First-principles data

Mg2PtAg [Fm-3m], spin-orbit: if heavy / the Boltzmann equation for a metal (r²SCAN, scaled by Ziman's formula, with PBEsol's spin-orbit correction) / phonon-limited resistivity at 77 K by Ziman's formula in r2SCAN, with any correction for spin-orbit coupling 1.07 μΩ cm
PtCu$_{3}$Be$_{4}$(2 1 3) [I4/mmm] / r2SCAN / work function 4.63 eV
Ba$_{2}$CuWO$_{6}$ [Cmc2$_{1}$], temperature: 300 / Boltzmann equation in the hybrid HSE06 (remark: without scattering by spins) / mean lattice thermal conductivity in HSE06 at 300 K 1.75 W/(m K) / lattice thermal conductivity in its worst direction at 300 K by the Boltzmann equation in HSE06 1.60 W/(m K) / ratio of the best direction's lattice thermal conductivity to the worst's at 300 K by the Boltzmann equation in HSE06 1.18
TaPt$_{2}$ [Immm] / r2SCAN / density 20.01 g/cm³ / energy above competing phases 17 meV/atom / cohesive energy 7.24 eV/atom / states at Fermi level 0.50 per eV per atom
CsScHf$_{7}$O$_{16}$ [P1] / r²SCAN0 / density 7.48 g/cm³ / energy above competing phases 38 meV/atom
TlBiTe$_{2}$ (thallium bismuth telluride) [Fd-3m] / r²SCAN+rVV10 / volume 34.5 Å³/atom
Sm$_{2}$VO$_{5}$ [Pnma] / r²SCAN+U / volume 14.1 Å³/atom
SnSe2 [Fd-3m], temperature: 300 / Boltzmann equation in PET-MAD, on a structure that the potential relaxed and DFT didn't / mean lattice thermal conductivity at 300 K by the Boltzmann equation in a learned potential 3.59 W/(m K) / lattice thermal conductivity in its best direction at 300 K by the Boltzmann equation in a learned potential 3.59 W/(m K) / lattice thermal conductivity in its worst direction at 300 K by the Boltzmann equation in a learned potential 3.59 W/(m K) / ratio of the best direction's lattice thermal conductivity to the worst's at 300 K by the Boltzmann equation in a learned potential 1.00 / mean lattice thermal conductivity with one isotope of each element at 300 K by the Boltzmann equation in a learned potential 3.69 W/(m K) / mean width of the phonons, as a share of their frequency, at 300 K by the Boltzmann equation in a learned potential 1.70 % [observed: SnSe2 (P-3m1): thermal conductivity = 0.9 W/(m K) (single crystal, along c, 300 K, laser flash)]